Calculations on Ba2Zr2S5 (space group P4/mmm) with TASK yield a theoretical band gap of 0.00 eV. In experiments on SrSnO3 (Pnma), the band gap is 4.1 eV. With r²SCAN, we obtain for orthorhombic SrSnO3 (space group Pnma) a theoretical band gap of 2.62 eV. With PBE0+SOC, we obtain for Li2SiWO6 (space group R3) a theoretical band gap of 5.32 eV. Calculations on Ti3Ru5Al2 (space group P4/mmm) with MGGAC yield a theoretical band gap of 0.00 eV. Calculations on C2H8ClN5O (space group P-1) with HSE06+D3(BJ) yield a theoretical band gap of 5.87 eV. With LDA, we obtain for Bi2 Cd1 Sn1 (space group Fm-3m) (under an applied pressure of 3 GPa) a theoretical band gap of 0.00 eV. With HISS, we obtain for C6H8N8O8 (space group C2/m) (under an applied pressure of 3 GPa) a theoretical band gap of 1.61 eV. With PBEsol, we obtain for Al1 Cu4 Li1 (space group C2/m) (-1% [001] uniaxial strain) a theoretical band gap of 0.00 eV.